DFT results

tetragonal Cu1 Ru1 Zn2 [P4/mmm] | MACE-MPA-0 (machine-learned potential) | energy per atom referenced to the Fm-3m atomic arrangement: -7.965 meV atom⁻¹
3R graphite (carbon), ε_[11-20] = -1.5%, uniaxial | GFN1-xTB (tight binding) | mean atomic volume: 8 Å^3/atom; vs experiment: unstrained C (R-3m): volume 8.74 Å³/atom (diffraction)
L12 Pt3Ag [Pm-3m], ε_[110] = -0.5%, uniaxial | r2SCAN meta-GGA | density: 18.39 g/cm³ | mean nearest-neighbour distance: 2.795 Å | shortest Ag–neighbor distance in the first coordination shell: 2.795 Å | d_max from Ag to its first coordination shell: 2.810 Å | mean transverse normal strain: 0.182 %
monoclinic Al5 As2 Ga1 P4 [Cm], -1% (001) biaxial strain | r2SCAN meta-GGA | lattice parameter along the a axis: 14.38 Å | cell length b: 3.869 Å | unit-cell parameter c: 9.392 Å | density: 3.159 g/cm³ | mean nearest-neighbour distance: 2.372 Å | shortest P–neighbor distance in the first coordination shell: 2.350 Å